DFT results

In the lab, SrBi2O6 (P-31m) shows a volume of 15.77 Å³/atom (diffraction). According to MACE-MPA-0 (machine-learned potential), SrBi2O6 (P-31m, No. 162) has a volume of 16.8 A^3/atom.
As measured, unstrained SiC (3C (zinc blende), F-43m) has a highest zone-centre phonon of 797.5 cm⁻¹ (292 K, FTIR reflectance). According to PBEsol, β-SiC ((111)-plane biaxial strain: +4.5%) (remark: without LO-TO splitting) has a maximum zone-center phonon frequency (no LO-TO splitting) of 768 cm^-1.
According to r²SCAN, Hf2Zr2CN3 (P-3m1) has a volume of 12.1 A^3/atom.
At the r²SCAN level, CaTe (P6_3/mmc, No. 194) (under uniaxial strain of +0.5% in the [1-100] direction) shows a ΔE vs. the undeformed cell of 0.130 meV per atom and a tension-positive uniaxial stress of 0.278 GPa.
At the HISS level, TiNbC2 (P-6m2) (remark: without LO-TO splitting) shows a maximum zone-center phonon frequency (no LO-TO splitting) of 695 cm^-1.
At the r2SCAN+SOC level, Mn2Ge (P6_3/mmc, No. 194) ((0001)-plane biaxial strain: -0.5%) shows a N(E) within ~0.2 eV of EF of 0.471 states/eV per atom, a maximum local spin moment of 3.383 μ_B and a maximum on-site orbital magnetic moment (absolute value) of 0.014 μ_B.
According to HSE03, In3Ga2Al2P7 (R3m) has a volume of 22.7 A^3/atom.
According to PBEsol, ScCuSSe (P3m1) has a volume of 19.2 A^3/atom.
At the vdW-DF2 level, La2GaAl2Ge (P-6m2, No. 187) (remark: doubtful: it includes the strain energy of another functional's geometry) shows a formation energy of -0.57 eV atom⁻¹.
At the PBEsol level, CaNiSi3 (I4mm, No. 107) (remark: without LO-TO splitting) shows a maximum zone-center phonon frequency (no LO-TO splitting) of 387 cm^-1.
At the sX-LDA level, Sr3CaS4 (Cmmm, No. 65) shows a calculated direct band gap of 2.931 eV.
According to TM, Ni3Ag3Sn2 (P-6m2, No. 187) has a volume of 15.3 A^3/atom.
At the r²SCAN level, Hf2HgI2Br2 (C2/m) (remark: doubtful) shows an orientationally averaged effective hole mass (harmonic average) of 1.041 m_e.
According to HISS, Cd6SSe5 (P3m1) has a calculated direct band gap of 1.967 eV.
At the r²SCAN level, MAX-phase Zr2InN shows a lowest zone-center optical phonon frequency (negative if imaginary) of 66.08 cm^-1.
As measured, BaWO4 (scheelite, I41/a) at ambient pressure has a highest zone-centre phonon of 926 cm⁻¹ (single crystal, 300 K, Raman scattering). According to r²SCAN, scheelite-type BaWO4 (at 3 GPa) (remark: without LO-TO splitting) has a maximum zone-center phonon frequency (no LO-TO splitting) of 947 cm^-1.
At the PBEsol level, MgCd3HgO5 (P1, No. 1) shows a volume of 15.4 A^3/atom.
At the PBEsol level, Ga4BP5 (I-4) (remark: without LO-TO splitting) shows a maximum zone-center phonon frequency (no LO-TO splitting) of 645 cm^-1.
According to HSE06, Cs2K2Cd4As3P (Cm) (remark: doubtful: it includes the strain energy of another functional's geometry) has a ΔE_mix vs. P-3m1 CsKCd2P2 and P-3m1 CsKCd2As2 of 2.212 meV per atom.
Measurements on MgSnN2 (alloy, Fm-3m) find a band gap of 2.3 eV. At the PBEsol level, MgSnN2 (I-42d, No. 122) shows a calculated direct band gap of 1.032 eV.
At the PBEsol level, Ga2AlNP2 (Imm2, No. 44) (at 4 GPa) shows a lowest zone-center optical phonon frequency (negative if imaginary) of 85.41 cm^-1, a mean phonon thermal conductivity κph at a temperature of 300 K of 32.69 W m-1 K-1 and a mean κ_lat of the monoisotopic crystal at room temperature of 33.51 W m-1 K-1.
At the LDA level, TiSiO4 (C222_1, No. 20) shows a calculated direct band gap of 3.921 eV.
At the HSE06 level, Cd2HgZnSe3S (Pmm2) shows a mean bond length at the S site for 4-fold coordination of 2.494 Å.
According to PET-OMat-S (machine-learned potential), In2AlAs2Bi (Imm2, No. 44) has a Hill-averaged shear modulus GH of 21.32 GPa, an aggregate Young's modulus Y (VRH) of 55.17 GPa, a νH of 0.294, a polycrystalline P-wave velocity of 3.632 km s⁻¹, a polycrystalline transverse sound velocity of 1.962 km s⁻¹ and a Debye temperature (elastic) of 208.1 K.
According to rSCAN, TaTi3Si4 (Pmm2, No. 25) has a calculated bandgap energy of 0.00 eV.
When unstrained TeO2 (P41212) is measured, the static permittivity is 23.4 (single crystal, 298 K). At the PBEsol level, gamma-TeO2 (under uniaxial strain of -1.2% in the [100] direction) shows a static dielectric constant ε0 of 18.1.
At the LAK level, YRhPdIn (F-43m, No. 216) shows a N(E) within ~0.2 eV of EF of 0.635 states/eV per atom and an average Fermi velocity of 5.093 10⁵ m/s.
According to HSE06, Ti4CuGa (I422, No. 97) (remark: doubtful: it includes the strain energy of another functional's geometry) has a formation energy of -0.11 eV atom⁻¹.
According to optB88-vdW, Au2CdSiTe4 (I-4, No. 82) has a formation energy of -0.10 eV atom⁻¹.
At the LDA level, Ba2ZrPtO6 (Fm-3m) shows a νH of 0.274, a polycrystalline P-wave velocity of 6.306 km s⁻¹, a polycrystalline transverse sound velocity of 3.521 km s⁻¹ and a Debye temperature (elastic) of 493.3 K.
At the r2SCAN+SOC level, Ta2Ti2CN (Imm2, No. 44) shows a volume of 13.4 A^3/atom.
According to MACE-MPA-0 (machine-learned potential), SrIrFeB2 (I-4m2, No. 119) (remark: without LO-TO splitting) has a maximum zone-center phonon frequency (no LO-TO splitting) of 629 cm^-1.